| crystal | symmetry | case | method | remark | highest optical phonon frequency at Γ [cm-1] | measured |
|---|---|---|---|---|---|---|
| NbSi4C5 | I-4m2 | - | PET-OMat-S (machine-learned potential) | without LO-TO splitting | 843 | - |
| ordered Zn0.5Cd0.5Te | P-4m2 | - | bond-order (force field) | without LO-TO splitting | 236 | - |
| AlAgO3 | Pm-3m | - | PBEsol | without LO-TO splitting | 775 | - |
| ordered Li3P0.5As0.5 | P4/mmm | - | PET-OMAD-S (machine-learned potential) | without LO-TO splitting | 450 | - |
| zincblende CdS | - | - | AM05 | without LO-TO splitting | 234 | CdS (F-43m): highest zone-centre phonon 246 cm⁻¹ (film, 4.1 nm, 100 K, in situ resonant Raman) |
| Ta2NbPN2 | Pm | - | MACE-MPA-0 (machine-learned potential) | without LO-TO splitting | 405 | - |
| LiF | Fm-3m | +1.6% uniaxial strain along [001] | LDA | without LO-TO splitting | 364 | unstrained LiF (Fm-3m): highest zone-centre phonon 305.2 cm⁻¹ |
| hexagonal diamond Sn | - | - | optB88-vdW | without LO-TO splitting | 184 | Sn (beta-Sn, body-centred tetragonal, I41/amd): highest zone-centre phonon 125.1 cm⁻¹ (300 K, Raman scattering) |
| SrZrO3 | Amm2 | - | CHGNet 0.3.0 (machine-learned potential) | without LO-TO splitting | 539 | - |
| Hf3MoN4 | Cmmm | - | PBEsol | without LO-TO splitting | 566 | - |
| ordered In0.5Ga0.5N | P-4m2 | +4.5% uniaxial strain along [001], other dimensions held | SevenNet-l3i5 (machine-learned potential) | without LO-TO splitting | 567 | - |
| LiBaP | P-62m | +0.8% biaxial strain in the (0001) plane | MACE-MPA-0 (machine-learned potential) | without LO-TO splitting | 256 | - |